Calculations on Al2Ga2InYP6 [Cm, No. 8] (-1.6% biaxial strain in the (010) plane) with PBEsol yield a calculated VBM–CBM gap of 1.20 eV.
With PBEsol, we obtain for anatase TiO2 [I41/amd] (-2% biaxial strain in the (110) plane) a lattice strain Δd/d_0 of the (110) planes of 2.190 %.
Calculations on SnGeSeTe [Pmm2, No. 25] (+1.5% biaxial strain in the (001) plane) with PBEsol (remark: without LO-TO splitting) yield an ω_max(Γ) of 153 cm^-1.
With MS2, we obtain for Ni3PtFe [I4mm, No. 107] (+2% biaxial strain in the (001) plane) a magnetization M of 1.12 μB per atom.
Calculations on Ni6Co3SrAs5 [P63/mmc, No. 194] with PBE yield a maximum spin magnetic moment on a single atom of 0.000 Bohr magnetons.
Calculations on ordered Ge0.5Si0.5O2 [I-4, No. 82] with PBE yield an isotropic shear modulus μ (Hill approximation) of 24.46 GPa, an E_Hill of 57.05 GPa, an elastic stiffness coefficient c11 of 70.96 GPa, an elastic stiffness coefficient c12 of -15.20 GPa and an elastic stiffness coefficient c13 of 22.33 GPa.
Calculations on GaIn2P3 [P3m1, No. 156] with PBE yield a volume of 24.6 Å3/atom.
With SCAN, we obtain for PbSrHfSnO6 [Pmmm] (at 6 GPa) (remark: doubtful) a reciprocal of the direction-averaged inverse hole effective mass of 0.615 mₑ.
With SevenNet-l3i5 (machine-learned potential), we obtain for ScBa2SbO6 [P4/mmm, No. 123] an elastic stiffness coefficient c44 of 81.95 GPa, a Poisson's ratio (Hill) of 0.222, a v_L (polycrystal) of 6.160 km s⁻¹, a shear sound speed (polycrystalline) of 3.684 km s⁻¹ and an elastic-constant Debye temperature T_D of 497.8 K.
In experiments on Ga3Lu (Pm-3m), the volume is 18.11 Å³/atom (diffraction). Calculations on AuCu3-type Ga3Lu with r2SCAN yield a volume of 18.1 Å3/atom.
Experiment gives WIn6O12 (R-3) a volume of 12.19 Å³/atom (diffraction). Calculations on WIn6O12 [R-3, No. 148] with r2SCAN yield a volume of 12.4 Å3/atom.
With PET-MAD-S 1.6 (machine-learned potential), we obtain for ordered AlAs0.25Sb0.75 [P3m1, No. 156] a lowest q = 0 optical phonon frequency ν_opt (minus sign if imaginary) of 44.35 cm^-1.